Q: What does HISS give for Li2TlI3 in P-4m2?
A: The mean atomic volume is 34.4 A^3/atom.

Task: estimate the HISS result for Si at the I position (Si(I)) (site 2 of 4) in NaAuI4O12 in P1 (substitution level 1/8).
Answer: calculated widest DOS gap near the Fermi level EF 2.250 eV, calculated HOMO-LUMO energy gap ΔEHL 2.250 eV, net μ_spin per cell 1 μ_B and maximum local spin moment 0.287 μ_B
Measurements on undoped NaAuI4O12 (P1) find a band gap of 2.6 eV.

Task: estimate the r²SCAN result for the (11-20) surface of BaThSb2 in R-3m (9.2 Å film).
Answer: ⟨dNN⟩ 3.170 angstrom, slab thickness between the outermost nuclei 7.122 angstrom and shortest interatomic distance d_min 3.043 angstrom

Q: What does PBEsol give for B2 LuCd(110) surface (15.3 Å thick)?
A: The surface energy σ is 1.20 J/m².

Q: What does N12 give for ZrAuGa(010) surface in Pnma (8.0 Å thick)?
A: The average DOS within approximately ±0.2 eV of the Fermi level is 0.973 states/eV per atom.

Q: What does HSE06 give for ordered Ta0.5Nb0.5Pt3 in Pmm2?
A: The average DOS within approximately ±0.4 eV of the Fermi level is 0.405 states/eV per atom.

Q: What does r²SCAN give for Zn at the Al position (Zn(Al)) (13-fold site) in Zr5Al4 in P6_3/mcm (substitution level 1/16)?
A: The a-axis length is 8.426 angstrom, the unit cell dimension c is 5.790 angstrom, the average bond length at the dopant site (13 nearest neighbors) is 3.133 angstrom and the relative change in volume per atom is -0.256 %.

Q: What does PBEsol give for Sn at the Bi position (Sn(Bi)) in Pd3Bi2S2 in I2_13 (substitution level 1/8)?
A: The average DOS within approximately ±0.4 eV of the Fermi level is 0.291 states/eV per atom.

Task: estimate the HSE06 result for GeS in P6_3mc.
Answer: calculated smallest valence-to-conduction band gap at the same k-point 1.424 eV
Experiment gives GeS (Pnma) a smallest direct gap of 1.59 eV (single crystal, 295 K, photoreflectance).

Task: estimate the PBEsol result for As at the Sn position (As(Sn)) in a sheet of Ac2SnAt2 (substitution level 1/7) (remark: doubtful: the k-mesh, or the interpolation on it, may be too coarse).
Answer: net μ_spin per cell 0.412 μ_B and maximum local spin moment 0.011 μ_B

Task: estimate the r²SCAN result for a nanosheet of CaMnCl6 in C2 (2L).
Answer: magnetization M 0.38 μB per atom

Q: What does PET-OMat-S (machine-learned potential) give for Sn at the Ga position (Sn(Ga)) (11-fold site) in Mg7Ga4 in P-6m2 (substitution level 1/12)?
A: The ΔE_sub is 0.07 eV.

Q: What does r²SCAN give for a (100) thin film of TlHBr2 (thickness ≈ 7 Å, indices referred to the ordered cell, I substituted for the outermost Br)?
A: The ionization energy is 6.06 eV.

Q: What does PBEsol give for Zr6AlO in R-3?
A: The average DOS within approximately ±0.4 eV of the Fermi level is 0.940 states/eV per atom.

Q: What does PBEsol give for Sc at the Ba position (Sc(Ba)) in cubic BaZrO3 (substitution level 1/8) (remark: doubtful)?
A: The net μ_spin per cell is 0.333 μ_B and the maximum local spin moment is 0.150 μ_B.

Task: estimate the HSE06 result for Mg2ZnN2 in I4/mmm.
Answer: calculated smallest valence-to-conduction band gap at the same k-point 1.449 eV

Task: estimate the HSE06 result for CaYO2Cl(010) surface in C2/m (5.9 Å thick).
Answer: conduction band minimum below the vacuum level 1.31 eV

Task: estimate the r²SCAN result for F substituting for N in rock-salt YN in Fm-3m (12.5% F).
Answer: a-axis length 4.891 angstrom, average bond length at the dopant site (6 nearest neighbors) 2.523 angstrom and relative change in volume per atom -0.302 %

Q: What does CAM-B3LYP give for Zn substituting for Ge in GeSb2Te4 in R3m (1 in 4)?
A: The calculated widest DOS gap near the Fermi level EF is 2.715 eV and the calculated HOMO-LUMO energy gap ΔEHL is 2.715 eV.

Q: What does PBEsol give for a neutral F vacancy (site 3 of 3) in a sheet of Sn2HfF8 (33-atom cell) (remark: doubtful)?
A: The conduction band minimum below the vacuum level is 3.44 eV.

Task: estimate the r²SCAN+SOC result for AuCuSn2(11-20) surface in R-3 (3.7 Å thick).
Answer: work function 4.50 eV

Q: What does r²SCAN+D3(BJ) give for Al at the S position (Al(S)) (site 2 of 3) in TiS3 in P2_1/m (substitution level 1/24)?
A: The a-axis length is 4.964 angstrom, the b-axis length is 3.399 angstrom, the unit cell dimension c is 8.707 angstrom, the ⟨dNN⟩ at the dopant site is 2.186 angstrom and the relative change in volume per atom is -0.346 %.

Task: estimate the HSE06 result for Co4Ru3Ni in P-4m2.
Answer: magnetization M 1.46 μB per atom

Q: What does r²SCAN give for a neutral Ca-on-Mn antisite defect (Ca(Mn)) in SrCaMnO4 in I4mm (28-site supercell)?
A: The net μ_spin per cell is 1 μ_B and the maximum local spin moment is 2.502 μ_B.